Calculated properties

According to DFT-PBEsol, Cd5S3Se2 (space group Immm) has a calculated band gap Eg of 0.00 eV.
At the rSCAN level, iron digermanide (space group P42/mnm) shows a volume of 16.3 Å^3/atom.
At the r²SCAN-L level, Hf4RuAg3 (space group P4/mmm) shows an E_form of -0.08 eV per atom.
According to MACE-MPA-0 (machine-learned potential), La3Ni4Ga2 (space group C2/m) (+1.6% biaxial strain in the (100) plane, other dimensions held) has a total energy per atom referenced to zero strain of 5.180 meV per atom and a ⟨σ∥⟩ (tension positive) of 2.521 GPa.
At the PBEsol+SOC level, NbCo4Ti5 (space group P4/mmm) shows an electronic DOS in a window of about ±0.2 eV centered on the Fermi energy of 1.282 states/eV per atom and a largest local magnetic moment (spin contribution) of 0.003 μB.
At the DFT-HSE06 level, Cd4GeSiO8 (space group P2/m) (+2.4% biaxial strain in the (010) plane) shows an average electron effective mass of 0.21 m_0.
At the HSE06+D3(BJ) level, NbWMoSe6 (space group Cm) shows an electronic DOS in a window of about ±0.2 eV centered on the Fermi energy of 0.321 states/eV per atom.
In experiments on Al (Fm-3m), the volume is 16.60 Å³/atom (diffraction). At the DFT (LDA) level, Al (space group Pm-3n) shows a volume of 16.0 Å^3/atom.